First-principles data

Compound	Symmetry	System	Method	Result	measured
Tl6MoO12	R-3	-	revPBE0	calculated min. direct gap 2.214 eV	-
ordered Cs0.2K0.4Rb0.4F	C2/m, no. 12	[001] axis strained uniaxially by -2%	revPBE0	calculated min. direct gap 8.813 eV	-
CuLi5O4	C2/m, no. 12	-	r2SCAN-L	calculated min. direct gap 1.327 eV	-
BeHgS2Se2Zn2	P2, no. 3	+1.5% shear deformation between [001] and [010]	GW (G₀W₀@HSE06)	calculated min. direct gap 2.436 eV	-
ordered AlAs0.4Sb0.6	R3m, no. 160	-	DFT-r2SCAN	calculated min. direct gap 0.857 eV	-
CsBeP	P4/nmm	-	DD-r2SCANH	calculated min. direct gap 1.244 eV	-
cubic MgO2	-	-3% (001) biaxial strain, out-of-plane dimension fixed	evGW0@PBEsol	calculated min. direct gap 8.312 eV	MgO2 (Pa-3): optical gap 4.41 eV (nanostructure, UV-Vis absorption)
Ag2I4Te	I4/m, no. 87	-0.8% equibiaxial strain in (100)	SOGGA11-X	calculated min. direct gap 4.048 eV	-
Föppl-structure LiO	-	+0.8% equibiaxial strain in (10-10)	DFT-HSE06	calculated min. direct gap 4.168 eV	unstrained LiO (P63/mmc): optical gap 3.0 eV (powder, 295 K, UV/Vis diffuse reflectance)
BaS2	I4/mcm	+1.5% biaxial strain in the (001) plane	DFT-HSE06	calculated min. direct gap 2.771 eV	-
BGaNP	Pmc21, no. 26	[100] axis strained uniaxially by -3.6%	DFT-HSE06	calculated min. direct gap 1.349 eV	-
ordered BeZnTe0.5Se1.5	Pm, no. 6	-	DFT (LDA)	calculated min. direct gap 1.248 eV	-
ordered Mg0.75Zn0.25S0.25Te0.75	R3m, no. 160	constrained to the Cd3ZnSTe3 lattice	B1WC	calculated min. direct gap 2.144 eV	-
BaBrTe	Immm, no. 71	-	DFT-HSE06	calculated min. direct gap 1.698 eV	-
TiRuTe	F-43m	-	DFT-PBEsol	calculated min. direct gap 1.271 eV	-
CdHgZn3S5	Imm2	-	DFT-HSE06	calculated min. direct gap 2.156 eV	-
c-Hf3N4	-	[110] axis strained uniaxially by +3%	GLLB-SC	calculated min. direct gap 2.246 eV	unstrained Hf3N4 (cubic Th3P4 type, I-43d): band gap 1.8 eV (nearly direct; spectroscopy combined with theory, soft X-ray spectroscopy)
CdHgSTe	Pmm2	-0.8% biaxial strain in the (001) plane	DFT-HSE06	calculated min. direct gap 0.281 eV	-
ordered Sc0.5Al0.5N	I41/amd, no. 141	-	RS-DDH	calculated min. direct gap 2.047 eV	-
Li2Sr2Te5Th	C2/m, no. 12	-	DD-RSH-CAM	calculated min. direct gap 1.939 eV	-
Ba2LaO6Sb	Fm-3m, no. 225	-	DFT-HSE06	calculated min. direct gap 5.910 eV	-
GeSSn2Te2	P3m1, no. 156	at 2 GPa	DFT-HSE06	calculated min. direct gap 0.458 eV	-
TlF	P4/nmm	at 2 GPa	r2SCAN+rVV10	calculated min. direct gap 3.151 eV	-
GaN3Sc2	C2/c, no. 15	-	DFT-HSE06	calculated min. direct gap 2.581 eV	-
AsNa3Sb2Sr3	P-62m, no. 189	at 1.5 GPa	WC	calculated min. direct gap 1.113 eV	-
α-GeTe	R3m	+1% uniaxial strain along [1-100]	DFT-HSE06	calculated min. direct gap 1.018 eV; strain energy 0.574 meV atom⁻¹; uniaxial stress σ (positive in tension) 0.668 GPa	-
CsLaO2	P63/mmc	-	TASK	calculated min. direct gap 4.517 eV	-
15R-CSi	R3m, no. 160	at 5 GPa	DFT-HSE06	calculated min. direct gap 4.282 eV	CSi (3C, F-43m) at ambient pressure: smallest direct gap 6.0 eV (298 K)
LiTaO2	P63/mmc	-	TASK	calculated min. direct gap 2.263 eV	-
ordered In0.6Al0.4P0.6As0.4	R3m, no. 160	at 6 GPa	DFT-HSE06	calculated min. direct gap 1.843 eV	-
Si7C	I-42m	at 2.5 GPa	GLLB-SC	calculated min. direct gap 0.751 eV	-
BrH3Si	Cmc21, no. 36	-	PBE0	calculated min. direct gap 6.934 eV	-